formula & space group & case & experiment & method & remark & result \\
\hline
β-gallium(II) selenide & P63/mmc, no. 194 & - & - & PBE+D3(BJ) & - & elastic constant C33 38.55 GPa; elastic constant C44 9.27 GPa; Poisson's ratio (Hill average) 0.250 \\
trigonal GaGe2InTe5 & P3m1, no. 156 & lattice parameters set to ScGe2InTe5 values & - & LDA & - & density of states within about 0.2 eV of the Fermi level 0.335 states/eV per atom \\
rhombohedral InGaPSb & R3m, no. 160 & +1.5% (0001) biaxial strain, out-of-plane dimension fixed & - & MACE-MPA-0 (machine-learned potential) & - & energy relative to the unstrained cell 5.110 meV/atom; mean in-plane stress, positive in tension 1.883 GPa \\
tetragonal potassium niobium oxide & P4mm, no. 99 & -0.75% strain applied along the [110] axis & - & WC & - & energy relative to the unstrained cell 0.585 meV/atom; uniaxial stress, positive in tension -1.944 GPa \\
tetragonal MnFePt6 & P4/mmm, no. 123 & uniaxial [110] strain of +1.5%, laterally clamped & - & PBEsol & - & magnetic moment 1.08 μB/atom \\
tetragonal La2CdSe4 & I-42d, no. 122 & - & - & PBE & - & calculated smallest direct gap 1.084 eV \\
monoclinic BaHg2Si2Se7 & Pc, no. 7 & - & - & PBEsol & - & volume 29.0 Å³/atom \\
GeSb2Se4 & - & free-standing 2D crystal, uniaxially strained in-plane by +2%, normal to a shortest lattice vector, remaining dimensions unchanged & - & LDA & doubtful & work function 4.98 eV \\
hexagonal LuMn6Sn4Ge2 & P6/mmm, no. 191 & - & - & PBE & - & calculated band gap 0.00 eV \\
rhombohedral Ba2PCl & R-3m, no. 166 & uniaxial [1-100] strain of +4.5%, laterally clamped & - & LDA & without LO-TO splitting & highest zone-center phonon 214 cm-1 \\
orthorhombic zinc silicon nitride & Pna21, no. 33 & -3% strain applied along the [010] axis & ZnSiN2 (Pna21): a = 5.246, b = 6.28, c = 5.022 Å (powder XRD, on the paper's own axes) & PBEsol & - & lattice constant a 5.293 Å; lattice constant b 6.054 Å; lattice constant c 5.057 Å; density 4.980 g/cm³; mean distance to the nearest neighbour 1.803 Å; shortest distance from N to its first shell of neighbours 1.733 Å \\
alpha-lithium gallium oxide & R-3m, no. 166 & -1.2% strain applied along the [11-20] axis & unstrained LiGaO2 (Pna21): volume 10.75 Å³/atom (diffraction) & r2SCAN & - & volume 8.8 Å³/atom \\
TaO2 & - & sheet & - & PBE & - & work function 7.10 eV \\
cubic caesium germanium bromide & Pm-3m, no. 221 & - & CsGeBr3 (R3m): highest zone-centre phonon 160 cm⁻¹ (powder, unpolarised Raman) & CHGNet 0.3.0 (machine-learned potential) & without LO-TO splitting & highest zone-center phonon 68 cm-1 \\
InAlN2 & C2 & - & - & PBEsol & - & density 5.737 g/cm³; mean distance to the nearest neighbour 1.952 Å; lattice constant a 9.867 Å; lattice constant b 6.069 Å; lattice constant c 5.831 Å; β of the conventional cell 122.4 ° \\
In4S3Se3 & P2/m & -1.5% biaxial strain in the (001) plane & - & r²SCAN+D3(BJ) & - & longest distance from In to its first shell of neighbours 2.887 Å; strain normal to the (001) plane 1.132 % \\
Ti2PN & P4/mmm & - & - & optB88-vdW & - & density of states within about 0.2 eV of the Fermi level 0.581 states/eV per atom; mean Fermi velocity 5.169 10⁵ m/s \\
rhombohedral Mg2Zn3Se5 & R3m, no. 160 & - & - & LDA & - & hole mass (harmonic mean over directions) 0.309 m_e \\
orthorhombic TaNb & Cmmm, no. 65 & - & - & PBE+SOC & - & volume 18.2 Å³/atom \\
hexagonal Co2PGe & P-6m2, no. 187 & - & - & LDA & - & formation energy -0.41 eV/atom \\
tetragonal Hf2GeSiO8 & I-4, no. 82 & (110) in-plane biaxial strain of +3% & - & MACE-MPA-0 (machine-learned potential) & - & energy relative to the unstrained cell 19.71 meV/atom; mean in-plane stress, positive in tension 9.767 GPa \\
AuAg7InBi & Pm & - & - & MACE-MPA-0 (machine-learned potential) & - & formation energy 0.03 eV/atom \\
trigonal HfMoS2Te2 & P3m1, no. 156 & +1.6% (0001) biaxial strain, out-of-plane dimension fixed & - & SCAN & - & density of states within about 0.2 eV of the Fermi level 0.298 states/eV per atom \\
rhombohedral Ga7Te10 & R32, no. 155 & +2% (0001) biaxial strain, out-of-plane dimension fixed & - & PBE & - & energy relative to the unstrained cell 2.192 meV/atom; mean in-plane stress, positive in tension 0.635 GPa \\
tetragonal niobium diarsenide & I4/mmm, no. 139 & - & - & LDA & doubtful & mean Fermi velocity 8.119 10⁵ m/s \\
hexagonal Fe2H3P3O9 & P63/m, no. 176 & - & a = 8.02, c = 7.37 Å (single crystal, single-crystal X-ray diffraction) & PBE & not the ground state & density 2.633 g/cm³; mean distance to the nearest neighbour 1.542 Å; lattice constant a 8.269 Å; lattice constant c 7.490 Å; mean distance from the Fe site to its 6 nearest neighbours 2.043 Å \\
CuPt-ordered GaInSb2 & - & - & - & PET-OMat-S (machine-learned potential) & - & volume 33.3 Å³/atom \\
rhombohedral LiAgCl2 & R-3m, no. 166 & -0.8% strain applied along the [1-100] axis & - & optB88-vdW & - & energy relative to the unstrained cell 0.107 meV/atom; uniaxial stress, positive in tension -0.231 GPa \\
trigonal lanthanum yttrium oxide & P-3m1, no. 164 & (0001) in-plane biaxial strain of -1.6% & - & HSE06@PBE & - & calculated smallest direct gap 5.785 eV \\
V6O7F5 & Amm2 & Amm2 order with 62% unlike pairs & - & PBEsol & - & calculated band gap 0.00 eV \\
tetragonal FeCo4 & I4/mmm, no. 139 & -1% strain applied along the [100] axis & - & MACE-MPA-0 (machine-learned potential) & - & energy relative to the unstrained cell 0.482 meV/atom; uniaxial stress, positive in tension -1.395 GPa \\
monoclinic Rh2NiCu & Cm, no. 8 & -0.75% strain applied along the [100] axis & - & r2SCAN & - & density of states within about 0.2 eV of the Fermi level 1.325 states/eV per atom; mean Fermi velocity 2.168 10⁵ m/s \\